Calculations on BaAgGe₃ (barium silver germanide) (space group I4mm, No. 107) with MS1 yield a near-Fermi-level density of states (DOS, window half-width ≈ 0.2 eV) of 0.226 states/eV per atom. With LDA, we obtain for IrPdSi (iridium palladium silicide) (space group F-43m, No. 216) a near-Fermi-level density of states (DOS, window half-width ≈ 0.2 eV) of 0.356 states/eV per atom and an avg. Fermi velocity v_F of 8.454 10⁵ m/s. With r2SCAN, we obtain for C2 Hf3 N2 Ti1 (space group P4/mmm, No. 123) a near-Fermi-level density of states (DOS, window half-width ≈ 0.2 eV) of 0.245 states/eV per atom. With PBEsol, we obtain for Co₂Ag₃ intermetallic (space group R-3m, No. 166) a near-Fermi-level density of states (DOS, window half-width ≈ 0.2 eV) of 1.018 states/eV per atom, a spin polarisation near the Fermi level of -71.65 %, a Hill shear modulus of 52.73 GPa, a VRH-averaged elastic modulus E of 141.5 GPa, an elastic stiffness c11 of 255.0 GPa and an elastic stiffness c12 of 126.5 GPa. With rev-vdW-DF2, we obtain for SnTe (tin telluride) (space group Pnma, No. 62) (at p = 4 GPa) a near-Fermi-level density of states (DOS, window half-width ≈ 0.2 eV) of 0.086 states/eV per atom. With vdW-DF2, we obtain for Mg₂NiCu intermetallic (space group Fm-3m, No. 225) a near-Fermi-level density of states (DOS, window half-width ≈ 0.2 eV) of 0.437 states/eV per atom and an avg. Fermi velocity v_F of 7.821 10⁵ m/s. With vdW-DF3-opt1, we obtain for MgYCuZn (space group F-43m) (on the lattice of MgScCuZn) a near-Fermi-level density of states (DOS, window half-width ≈ 0.2 eV) of 0.463 states/eV per atom and an avg. Fermi velocity v_F of 5.299 10⁵ m/s. Calculations on Sr₂Ga₃Al₄Si (strontium gallium aluminum silicide) (space group P-4m2, No. 115) with LDA yield a near-Fermi-level density of states (DOS, window half-width ≈ 0.2 eV) of 0.249 states/eV per atom. With PBEsol, we obtain for Sc3ZrCu2 (space group P4/mmm) (-2.4% biaxial strain in the (001) plane) a near-Fermi-level density of states (DOS, window half-width ≈ 0.2 eV) of 0.937 states/eV per atom, a total energy per atom referenced to zero strain of 10.03 meV/atom and a direction-averaged in-plane stress σ_ip (positive for tension) of -3.478 GPa. Calculations on SnGe₄ (tin germanide) (space group R3m, No. 160) (at p = 3 GPa) with r2SCAN yield a near-Fermi-level density of states (DOS, window half-width ≈ 0.2 eV) of 0.025 states/eV per atom. With r²SCAN+SOC, we obtain for L21 Co₂FeSi (+2.25% (001) biaxial strain) a near-Fermi-level density of states (DOS, window half-width ≈ 0.2 eV) of 0.191 states/eV per atom, a largest on-site spin moment of 3.106 μ_B and a maximum on-site orbital magnetic moment (absolute value) of 0.039 μ_B. Measurements on unstrained Co2FeSi (L2_1 full Heusler, Fm-3m) find an ordered moment of 2.6 μB (for Fe, 300 K, XMCD at L2). With OFR2, we obtain for Sc₂PtGa₃ intermetallic (space group P3m1, No. 156) a near-Fermi-level density of states (DOS, window half-width ≈ 0.2 eV) of 0.554 states/eV per atom. Calculations on SrHfIr₂Al intermetallic (space group I-4m2, No. 119) with PBEsol yield a near-Fermi-level density of states (DOS, window half-width ≈ 0.2 eV) of 0.513 states/eV per atom, a Hill shear modulus of 41.94 GPa, a VRH-averaged elastic modulus E of 113.2 GPa, an elastic stiffness c11 of 163.0 GPa, an elastic stiffness c12 of 96.17 GPa and an elastic stiffness c13 of 103.6 GPa. With HSE06, we obtain for C1 N2 V1 W2 (space group C2, No. 5) (at p = 10 GPa) a near-Fermi-level density of states (DOS, window half-width ≈ 0.2 eV) of 0.274 states/eV per atom. Calculations on ZrPdIn5 (space group P4/mmm) with PBEsol yield a near-Fermi-level density of states (DOS, window half-width ≈ 0.2 eV) of 0.426 states/eV per atom, a Hill shear modulus of 25.15 GPa, a VRH-averaged elastic modulus E of 68.76 GPa, an elastic stiffness c11 of 121.9 GPa, an elastic stiffness c12 of 56.71 GPa and an elastic stiffness c13 of 74.50 GPa. Calculations on Y₂In₂S (yttrium indium sulfide) (space group R-3m, No. 166) (-1% (0001) biaxial strain) with PBEsol yield a near-Fermi-level density of states (DOS, window half-width ≈ 0.2 eV) of 0.611 states/eV per atom, a total energy per atom referenced to zero strain of 1.376 meV/atom and a direction-averaged in-plane stress σ_ip (positive for tension) of -0.914 GPa. Calculations on Hf₂TaN₃ (hafnium tantalum nitride) (space group Immm, No. 71) with PBEsol yield a near-Fermi-level density of states (DOS, window half-width ≈ 0.2 eV) of 0.310 states/eV per atom. Calculations on YHfIr₂Al intermetallic (space group I-4m2, No. 119) with optB88-vdW yield a near-Fermi-level density of states (DOS, window half-width ≈ 0.2 eV) of 0.691 states/eV per atom. With r2SCAN, we obtain for Ru₅IrNi₃ intermetallic (space group P31m, No. 157) (remark: doubtful: two programs disagree under PBEsol) a near-Fermi-level density of states (DOS, window half-width ≈ 0.2 eV) of 1.353 states/eV per atom. Calculations on LaIrCo₂ intermetallic (space group C2/m, No. 12) with vdW-DF-cx yield a near-Fermi-level density of states (DOS, window half-width ≈ 0.2 eV) of 1.086 states/eV per atom, an avg. Fermi velocity v_F of 2.078 10⁵ m/s, a spin polarisation near the Fermi level of -69.18 % and a largest on-site spin moment of 0.805 μ_B. Calculations on Ge2 La2 Se1 (space group R-3m, No. 166) (at p = 4 GPa) with HSE06 yield a near-Fermi-level density of states (DOS, window half-width ≈ 0.2 eV) of 0.242 states/eV per atom. With PBEsol, we obtain for Si1 V1 W1 (space group I4mm, No. 107) a near-Fermi-level density of states (DOS, window half-width ≈ 0.2 eV) of 0.799 states/eV per atom, an avg. Fermi velocity v_F of 3.662 10⁵ m/s, a Hill shear modulus of 100.6 GPa, a VRH-averaged elastic modulus E of 264.8 GPa, an elastic stiffness c11 of 350.0 GPa and an elastic stiffness c12 of 173.6 GPa. Calculations on ZrScAg₈ intermetallic (space group P4/m, No. 83) with HSE06 yield a near-Fermi-level density of states (DOS, window half-width ≈ 0.2 eV) of 0.194 states/eV per atom. With HISS, we obtain for Sc2Se (space group I4/mmm) a near-Fermi-level density of states (DOS, window half-width ≈ 0.2 eV) of 0.629 states/eV per atom.